Calculated properties

Calculations on LaCoGeH in P4/nmm, no. 129 with DFT (r2SCAN) yield a cell volume per atom of 16.2 Å3/atom.
Calculations on Sr3Fe2O5Br2 in I4/mmm with r2SCAN+rVV10 yield a cell volume per atom of 16.5 Å3/atom. As measured, it has a volume of 16.56 Å³/atom (diffraction).
With DFT (r2SCAN), we obtain for BaMnON in Cmcm, no. 63 a cell volume per atom of 16.7 Å3/atom.
Calculations on Cs₂BaPbF₆ in R3, no. 146 with DFT (r2SCAN) yield a cell volume per atom of 23.4 Å3/atom.
With DFT (PBE), we obtain for Rb₂LuF₅ in Cmcm, no. 63 (no spin) a cell volume per atom of 19.4 Å3/atom.
Calculations on GdMg₃Tl₄ in P4/mmm, no. 123 with DFT (r2SCAN) yield a cell volume per atom of 24.7 Å3/atom.
With r2SCAN+U, we obtain for LiVO₂ in P-1, no. 2 a cell volume per atom of 9.1 Å3/atom.
Calculations on KSbP₂S₆ in P2₁, no. 4 with DFT (r2SCAN) yield a cell volume per atom of 25.7 Å3/atom. When KSbP2S6 (P21) is measured, the volume is 24.63 Å³/atom (293 K, diffraction).